formula; symmetry; system; method; volume [Å³/atom]; experiment
CoNi3Ge2Si2; No. 6; -; GGA-PBEsol; 12; -
PtNi3Ge2Si2; No. 6; +3% equibiaxial strain in (001); SevenNet-0 (machine-learned potential); 14; -
Al4O3; No. 11; -; PBE+D3(BJ); 12; -
ZrCrN2; No. 123; -; r2SCAN meta-GGA; 11; -
TaMo; No. 141; -; r2SCAN meta-GGA; 17; -
CdI2-type tin diselenide; -; uniaxial [1-100] strain of +0.5%; r2SCAN+rVV10; 26; unstrained SnSe2 (P-3m1): volume = 25.64 Å³/atom (diffraction)
ordered Ge0.5Si0.5O2; No. 65; uniaxial [100] strain of +2.4%; SevenNet-l3i5 (machine-learned potential); 9; -
ScV3FeO8; No. 36; -; PBE+U; 12; -